As measured, CaZrO3 (Pm-3m) at ambient pressure has a volume of 12.99 Å³/atom (diffraction). Calculations on cubic perovskite calcium zirconium oxide (P = 3 GPa) with DFT (PBEsol) yield a volume of 13.5 Å³ per atom. Calculations on GaAlN2 (P3m1) (+4.5% biaxial strain in the (0001) plane, other dimensions held) with DFT (PBEsol) yield a hole mass (harmonic mean over directions) of 0.533 m_e and a mean in-plane stress, positive in tension of 18.17 GPa. Calculations on tantala (Cmmm) (-3.6% (001) biaxial strain) with PET-MAD-S 1.6 (machine-learned potential) yield an energy relative to the unstrained cell of 69.77 meV/atom and a mean in-plane stress, positive in tension of -25.03 GPa. Calculations on Ge2Sc2O5 (P-3m1) with PBE0 yield a computed smallest direct gap of 2.144 eV. Calculations on InGaAl4As6 (C222) (+2.4% (001) biaxial strain) with r2SCAN meta-GGA yield a volume of 24.3 Å³ per atom. Calculations on KBaSnNbO6 (F-43m) with MACE-MPA-0 (machine-learned potential) (remark: without LO-TO splitting) yield a top optical phonon of 757 cm⁻¹. With LAK, we obtain for TiPdTe2S2 (P2/m) a density of states within about 0.2 eV of the Fermi level of 0.378 states/eV per atom. With DFT (PBE), we obtain for HgZnSe2 (P3m1) (remark: doubtful) an elastic constant C44 of 15.83 GPa, a Poisson's ratio (Hill average) of 0.337, a longitudinal speed of sound in a polycrystal of 3.288 km/s, a transverse speed of sound in a polycrystal of 1.628 km/s and an elastic Debye temperature of 181.2 K.